Simulation summary

ordered GeTe0.75S0.25 [Pm-3m] | MACE-MPA-0 (machine-learned potential) | V/N: 25.5 Å3/atom
corundum-type diindium trioxide [R-3c] | AM05 | V/N: 13.1 Å3/atom; vs experiment: volume 12.61 Å³/atom (diffraction)
Zr2TiSnO8 [I-4m2] | SevenNet-0 (machine-learned potential) | V/N: 13.2 Å3/atom
2H-molybdenum(IV) telluride | rev-vdW-DF2 | V/N: 25.5 Å3/atom; vs experiment: volume 24.96 Å³/atom (diffraction)
TiMo5 [P2/m] | GGA-PBEsol | V/N: 15.3 Å3/atom
HgInAlO4 [R3m] | GGA-PBE | V/N: 12.9 Å3/atom
GeSi2N4 [P21/m] | PET-OMat-S (machine-learned potential) | V/N: 11.3 Å3/atom
PtCoAl4 [I422] | GGA-PBE | V/N: 15.3 Å3/atom
AgLiSe [F-43m] | revTPSS | V/N: 19.6 Å3/atom
gallium monoselenide [P-1] | PBE+D3(BJ) | V/N: 23.9 Å3/atom; vs experiment: GaSe (P63/mmc): volume 24.24 Å³/atom (diffraction)
strontium zirconium trioxide [Imma] | MACE-MPA-0 (machine-learned potential) | V/N: 14.4 Å3/atom; vs experiment: SrZrO3 (Pnma): volume 13.79 Å³/atom (diffraction)
1T-hafnium(IV) sulfide [P-3m1] | rVV10 | V/N: 22.7 Å3/atom
titanium monosilicide [Cmmm] | GGA-PBEsol | V/N: 14.1 Å3/atom
ordered AlP0.5As0.5 [Cm] | GGA-PBE | V/N: 22.1 Å3/atom
AlBP2 [P-4m2] | r2SCAN+D3(BJ) | V/N: 15.6 Å3/atom
Heusler Ru2TiSn | GGA-PBEsol | V/N: 15.1 Å3/atom
FeNi2GaN [P4/mmm] | PET-OMat-S (machine-learned potential) | V/N: 10.8 Å3/atom
NbS2 [P63/mmc] | PBE+D3(BJ) | V/N: 18.2 Å3/atom
alpha-cristobalite germanium(IV) oxide [P41212] | MACE-MPA-0+D3(BJ) (machine-learned potential) | V/N: 14.9 Å3/atom; vs experiment: GeO2 (P42/mnm): volume 9.22 Å³/atom (diffraction)
Cd2SeTe [R3m] | Stillinger-Weber (force field) | V/N: 30.7 Å3/atom
diamond cubic Si [Fd-3m] | r²SCAN | V/N: 20.2 Å3/atom; vs experiment: volume 20.02 Å³/atom (diffraction)
Ta2NbSi6 [C222] | GGA-PBE | V/N: 14.7 Å3/atom
barium carbonate [C2/m] | GGA-PBEsol | V/N: 15.5 Å3/atom; vs experiment: BaCO3 (Pnma): volume 15.22 Å³/atom (diffraction)
SrCo2As2 [I4/mmm] | PET-OMat-S (machine-learned potential) | V/N: 18.3 Å3/atom